[vdW-DF-cx] rutile MnF2 (space group P42/mnm) (remark: without LO-TO splitting): highest zone-center phonon frequency = 451 cm⁻¹ [measured: highest zone-centre phonon 476 cm⁻¹ (polarized Raman scattering at room temperature)]
[vdW-DF-cx] tetragonal spinel Mn3O4 (remark: without LO-TO splitting): highest zone-center phonon frequency = 594 cm⁻¹ [measured: highest zone-centre phonon 660 cm⁻¹ (tetragonal spinel, single crystal, 300 K, Raman scattering)]
[PBE+D3] rock-salt AgBr (remark: without LO-TO splitting): highest zone-center phonon frequency = 87 cm⁻¹ [measured: highest zone-centre phonon 79 cm⁻¹ (290 K, far-infrared reflection)]
[B3LYP] rock-salt SrS (space group Fm-3m) (remark: without LO-TO splitting): highest zone-center phonon frequency = 170 cm⁻¹ [measured: zone-centre TO phonon 194 cm⁻¹ (NaCl type)]
[r2SCANh] portlandite CaO2H2 (remark: without LO-TO splitting): highest zone-center phonon frequency = 3855 cm⁻¹ [measured: highest zone-centre phonon 3620 cm⁻¹ (Raman spectroscopy)]
[OFR2] 211 MAX phase AlV2C (remark: without LO-TO splitting): highest zone-center phonon frequency = 699 cm⁻¹
[vdW-DF2] matlockite-type BiOBr (remark: without LO-TO splitting): highest zone-center phonon frequency = 423 cm⁻¹
[revTPSS] Al14Ca12O33 (space group I-4) (remark: without LO-TO splitting): highest zone-center phonon frequency = 912 cm⁻¹
[BEEF-vdW] delafossite InCuO2 (space group R-3m) (remark: without LO-TO splitting): highest zone-center phonon frequency = 615 cm⁻¹ [measured: highest zone-centre phonon 678 cm⁻¹ (3-layer polytype, powder, Raman)]
[PBE0] rock-salt KF (remark: without LO-TO splitting): highest zone-center phonon frequency = 175 cm⁻¹ [measured: highest zone-centre phonon 185.8 cm⁻¹]
[r2SCAN+D3] cubic perovskite CoRbF3 (remark: without LO-TO splitting): highest zone-center phonon frequency = 395 cm⁻¹ [measured: highest zone-centre phonon 372.6 cm⁻¹ (infrared reflectivity fit)]
[SCAN] rhombohedral Sb2Te3 (remark: without LO-TO splitting): highest zone-center phonon frequency = 168 cm⁻¹ [measured: highest zone-centre phonon 165 cm⁻¹ (rhombohedral, Raman spectroscopy)]